We ran rev-vdW-DF2 on a neutral S vacancy (site 3 of 6) in Mg3Cd5S6Se2 (Cm) (32-atom cell) and found that its calculated largest energy gap near the Fermi level is 1.495 eV and its calculated E_LUMO − E_HOMO is 1.495 eV.

We ran MACE-MPA-0 (machine-learned potential) on Li3Al2GaO6 (Cm) and found that its formation energy is -2.40 eV per atom.

When Li(Cu) (site 1 of 3) in Ca4Cu3Al (Pmm2, no. 25) (1 of 12 replaced) is calculated with rev-vdW-DF2 (remark: doubtful: it includes the strain energy of another functional's geometry), the substitutional energy is 0.49 eV.

When Sr2SbBr (R-3m, no. 166) is calculated with LAK, the hole effective mass mh* harmonically averaged over directions is 0.596 m₀.

When TiCoAl (Cmcm, no. 63) is calculated with BEEF-vdW, the N(E) within ~0.4 eV of EF is 0.826 states/eV per atom.

When Sc4As2PSe (P4/mmm, no. 123) is calculated with PBEsol, the longitudinal wave speed cL in a polycrystal is 6.175 km/s, the aggregate shear-wave velocity VS is 3.637 km/s and the θD from elastic constants is 447.5 K.

We ran HSE06 on Sc2Pt7RhIn6 (Pm, no. 6) and found that its calculated E_gap is 0.00 eV.

We ran MACE-MPA-0 (machine-learned potential) on In(Zn) in Ta2MoZn (P4/mmm, no. 123) (1 of 8 replaced) and found that its substitutional energy is 0.62 eV.

We ran LDA on UNi2As2 (P4/nmm, no. 129) and found that its N(E) within ~0.2 eV of EF is 1.911 states/eV per atom, its spin polarization around the Fermi energy is 73.53 % and its maximum local spin moment is 1.844 Bohr magnetons.

When a BaSrPt(110) slab (F-43m, no. 216) (slab thickness = 21.0 Å) is calculated with PBEsol, the surface energy per unit area is 0.49 J m⁻².

When a (10-11) film of Ni2AuIn4 (about 7 Å thick, orientation given in the ordered crystal's axes, with silver in place of the outermost indium) is calculated with r2SCAN, the N(E) within ~0.2 eV of EF is 0.528 states/eV per atom.

We ran HSE06 on a SrPb2Te3(11-20) slab (P-3m1, no. 164) (slab thickness = 6.9 Å) and found that its calculated minimum vertical band gap is 0.992 eV.

When ScSCl (Pmmn) is calculated with r²SCAN+D3(BJ) (remark: doubtful), the hole effective mass mh* harmonically averaged over directions is 0.655 m₀.

When As(Se) (site 3 of 3) in NbMoSe3Te (P-3m1, no. 164) (1 of 18 replaced) is calculated with optB88-vdW, the N(E) within ~0.4 eV of EF is 0.565 states/eV per atom.

We ran vdW-DF2 on a (11-20) film of platinum monoboride (~9 Å thick, outermost Pt replaced by Ag) and found that its WF is 4.50 eV.

When Sc(Ca) (18-fold site) in Ca3Au9Sn2 (C2/m, no. 12) (1 of 6 replaced) is calculated with r²SCAN+D3(BJ), the N(E) within ~0.4 eV of EF is 0.371 states/eV per atom.

When Au3Ag3Al2 (P-62m) is calculated with r2SCAN, the a-axis length is 7.346 Å and the c is 2.891 Å.

We ran HSE06 on AuSnBi (F-43m, no. 216) and found that its N(E) within ~0.4 eV of EF is 0.341 states/eV per atom.

When RbScCr2O8 (C2/m, no. 12) is calculated with r2SCAN, the a-axis length is 9.058 Å, the b-axis length is 5.607 Å and the c is 8.097 Å.

We ran PBEsol on a neutral Nb-on-Ti antisite in TiNb2Pt (P42/mmc) (32-atom cell, from the pure elements) and found that its formation energy E_f is 0.37 eV.

When Sb(Ge) in Hf3Ge2 (P4/mbm, no. 127) (1 of 12 replaced) is calculated with r²SCAN+SOC, the N(E) within ~0.4 eV of EF is 0.587 states/eV per atom.

When a HfTi2V2N5(110) slab (I4/mmm, no. 139) (slab thickness = 6.3 Å) is calculated with LDA (remark: doubtful: it includes the strain energy of another functional's geometry), the surface energy per unit area is 1.73 J m⁻².

When neutral v(C) in HfZr3CN3 (P4mm, no. 99) (supercell of 32 atoms) is calculated with PBEsol, the N(E) within ~0.4 eV of EF is 0.309 states/eV per atom.

We ran HSE06 on SmAu2Si2 (I4/mmm, no. 139) and found that its total magnetic moment per atom is 1.19 μ_B/atom.

We ran EAM (force field) on Ta5Pd (Cmmm, no. 65) and found that its V/N is 17.9 Å3/atom.

We ran r²SCAN+rVV10 on the (100) surface of Fr2SnI4 (I4/mmm) (9.2 Å film) and found that its VBM depth below vacuum is 4.81 eV.

We ran r2SCAN on a BaTlSb(11-20) slab (P6_3mc, no. 186) (slab thickness = 9.7 Å) and found that its VBM depth below vacuum is 3.49 eV.

We ran r2SCAN on Hf(Nb) in tetragonal lanthanum niobate (1 of 8 replaced) and found that its calculated largest energy gap near the Fermi level is 4.490 eV and its calculated E_LUMO − E_HOMO is 0.000 eV. Measurements on undoped LaNbO4 (monoclinic fergusonite, C2/c) find a band gap of 4.35 eV (powder, UV-vis diffuse reflectance).

When La3RhAu (Cmcm, no. 63) is calculated with PBEsol, the calculated E_gap is 0.00 eV.

We ran r2SCAN on the (110) surface of zircon-type ScAsO4 (I41/amd) (9.5 Å film) and found that its average nearest-neighbour interatomic distance is 1.768 Å, its separation of the film's two opposite outermost atomic planes is 9.073 Å and its minimum interatomic distance is 1.686 Å.

We ran PET-OMat-S (machine-learned potential) on ordered NaCdP0.5Sb0.5 (Cm, no. 8) and found that its V/N is 25.7 Å3/atom.

When neutral v(Bi) in LaBiO3 (R-3, no. 148) (supercell of 30 atoms) is calculated with PBEsol, the total spin moment per cell is 1 Bohr magnetons and the maximum local spin moment is 0.151 Bohr magnetons.